Formula, Space group, System, Functional, Remark, Result, lab value
InTe, R3m, "sheet, 2 layers", SevenNet-0+D3(BJ) (machine-learned potential), -, cleavage energy 0.34 J/m2, -
In2AlPAs2, Cm, -, DFT-PBEsol, -, lattice constant a 7.182 Å; lattice constant b 12.48 Å; lattice constant c 4.140 Å; density 4.793 g/cm³; mean distance to the nearest neighbour 2.474 Å; mean distance from In to its 4 nearest neighbours 2.600 Å, -
orthorhombic CoPtSi₂(1 0 0), No. 31, t_film = 10.3 Å, MACE-MPA-0 (machine-learned potential), -, surface energy 1.88 J/m2, -
hexagonal WCr₂P₃, No. 187, "neutral v_P defect (next to 6 Cr), relative to the pure elements, supercell of 24 atoms", DFT-PBEsol, -, formation energy 3.16 eV, -
monoclinic GST-225, No. 8, "neutral Sb_Te defect (site 2 of 5), 36-atom supercell", DFT-PBE, "doubtful: the moment doesn't fit the electron count, so bands are partly filled on this k-mesh", net spin moment of the cell 0.762 μB; largest spin moment on one atom 0.207 μB, -
tetragonal In₃PAs₂(1 0 0), No. 119, t_film = 8.5 Å, PBEsol+D3(BJ), -, ionization energy 4.99 eV, -
orthorhombic YCu₂, No. 74, "neutral v_Y defect, 24-atom supercell, Y-rich conditions", MACE-MPA-0 (machine-learned potential), -, formation energy 2.84 eV, -
rhombohedral MgSnAs₂, No. 160, "In_Mg defect, 1/7 substitution", LAK, doubtful, density of states within about 0.4 eV of the Fermi level 0.117 states/eV per atom, -
rhombohedral HfTaC₂, No. 166, -, SCAN, -, density of states within about 0.4 eV of the Fermi level 0.253 states/eV per atom, -
orthorhombic Ba₂TiTaO₆, No. 65, -, DFT-PBEsol, -, density of states within about 0.4 eV of the Fermi level 0.218 states/eV per atom, -
TiZrSnS6, -, sheet, DFT-HSE06, doubtful: it includes the strain energy of another functional's geometry, energy of mixing from TiSn2S6 and TiZr2S6 as such sheets 10.58 meV/atom, -
rhombohedral ZnGaAl, No. 166, -, DFT-PBEsol, -, density of states within about 0.2 eV of the Fermi level 0.329 states/eV per atom, -
orthorhombic tantala, No. 55, -, SevenNet-0+D3(BJ) (machine-learned potential), doubtful: it relaxed to a cell whose proportions differ from the given one's by over 8%, formation energy -2.77 eV/atom, "Ta2O5 (phase not stated): formation enthalpy = -3.028 eV/atom (298 K, combustion calorimetry)"
Zn2SnGeO6, R3, -, DFT-PBEsol, -, volume 10.9 Å³/atom, -
RuCo5Al6, P4/mmm, -, revPBE, -, density of states within about 0.4 eV of the Fermi level 0.403 states/eV per atom, -
trigonal InGaN₂, No. 156, -, PBE0@PBE, -, calculated widest gap near the Fermi level 1.968 eV; calculated gap between filled and empty levels 1.968 eV, "In0.5Ga0.5N (alloy, wurtzite, P63mc): band gap = 1.75 eV (film, 295 K, optical absorption)"
orthorhombic Nb₂WVO₈(0 1 0), No. 35, t_film = 3.4 Å, HSE03, not the ground state, largest spin moment on one atom 1.938 μB, -
InGaZnO4, R3m, "(11-20) surface, 5.0 Å film", DFT (LDA), "doubtful: the cells may differ in a second way, such as a distortion that only some of them made, so their differences needn't come from the stated change", ionization energy 6.05 eV, -
orthorhombic titanium orthosilicate(1 1 0), No. 44, t_film = 4.9 Å, DFT-PBEsol, -, mean distance to the nearest neighbour 1.662 Å; distance between the film's outermost nuclei 4.543 Å; shortest distance between two atoms 1.545 Å, -
rhombohedral In₃GaAlP₅(112̄0), No. 160, t_film = 8.1 Å, HSE03, -, calculated band gap 1.90 eV, -
Sn₂SSe₃, -, 2D form, DFT-PBEsol, doubtful, electron affinity 5.23 eV, -
rhombohedral YTiO₃, No. 161, -, DFT-PBEsol, doubtful: it includes the strain energy of another functional's geometry, formation energy -3.31 eV/atom, -
Ge2BiSb3Te8, Pm, -, rev-vdW-DF2, -, formation energy -0.13 eV/atom, -
h-tungsten(VI) oxide, No. 191, -, MACE-MPA-0 (machine-learned potential), -, volume 15.7 Å³/atom, volume = 14.99 Å³/atom (diffraction)